First-principles data

When the (11-20) surface of Ga5N2As2Sb (R3m) (slab thickness = 7.4 Å) is calculated with r2SCAN+D3(BJ), the electron affinity is 3.67 eV. We ran BEEF-vdW on the (110) surface of rock-salt ScSe (Fm-3m) (15.3 Å film) (remark: doubtful: it includes the strain energy of another functional's geometry) and found that its surface energy is 0.79 J/m². When the (1 0 0) surface of Ba-Au-Sn compound Ba2Au2Sn (Immm) (slab thickness = 7.1 Å) is calculated with r2SCAN meta-GGA (remark: doubtful), the density of states within about 0.2 eV of the Fermi level is 0.474 states/eV per atom. We ran r2SCAN+rVV10 on thortveitite-type Mn2P2O7 (remark: not the ground state) and found that its largest spin moment on one atom is 4.396 μB. When a (100) film of Ru-Rh-Pt compound RuRh4Pt4 (≈8-Å-thick layer with the outermost Pt substituted by Ni, indices in the ordered crystal's lattice basis) is calculated with HSE06 hybrid DFT, the work function is 4.21 eV. When V substituting for Hf in HfZr2SnSe8 (P-3m1) (1 in 4) is calculated with optB88-vdW, the largest spin moment on one atom is 1.459 μB. We ran HSE06 hybrid DFT on magnesium lead tin sulfide (MgPb2Sn2S5) (R3m) and found that its lattice constant a is 4.064 Å, its lattice constant c is 50.34 Å, its density is 5.788 g/cm³, its mean distance to the nearest neighbour is 2.848 Å and its shortest distance between two atoms is 2.698 Å. When Mo_Si in C54-TiSi2 (1 of 24 replaced) is calculated with DFT (PBEsol), the substitution energy is 1.88 eV. We ran HISS on the Pt-Al-Ga compound PtAl4Ga (P4/mmm) and found that its volume is 17.5 Å³ per atom. When the Sr-Ca-Ni-Zn compound SrCaNiZn (R3m) is calculated with vdW-DF2, the density of states within about 0.4 eV of the Fermi level is 0.695 states/eV per atom. In experiments on GaSe (P-6m2), the band gap is 1.98 eV (modulated reflectance at room temperature). When 2H ε-GaSe is calculated with CAM-B3LYP, the theoretical widest gap near the Fermi level is 4.297 eV and the theoretical gap between filled and empty levels is 4.297 eV. We ran PET-OMat-S (machine-learned potential) on H_i⁰ in tetragonal GeP (P-rich limit, 32-atom supercell) and found that its formation energy is 0.73 eV. We ran HSE06+D3(BJ) on Br substituting for S (site 4 of 4) in W2VReS8 (Pmm2) (1 in 16) and found that its theoretical widest gap near the Fermi level is 0.666 eV and its theoretical gap between filled and empty levels is 0.000 eV. We ran DFT (PBEsol) on scandium bismuth sulfide (Sc2BiS) (R-3m) and found that its elastic constant C13 is 72.55 GPa, its elastic constant C33 is 128.2 GPa, its elastic constant C44 is 62.41 GPa, its Poisson's ratio (Hill average) is 0.298, its longitudinal speed of sound in a polycrystal is 4.567 km/s and its transverse speed of sound in a polycrystal is 2.450 km/s. When the (11-20) surface of Sr-Ag-Bi compound SrAgBi (R-3m) (slab thickness = 5.0 Å) is calculated with r2SCAN meta-GGA (remark: doubtful: it includes the strain energy of another functional's geometry), the surface energy is 0.60 J/m². We ran MS1 on hafnium indium telluride (Hf4InTe8) (R-3m) and found that its density of states within about 0.4 eV of the Fermi level is 0.336 states/eV per atom.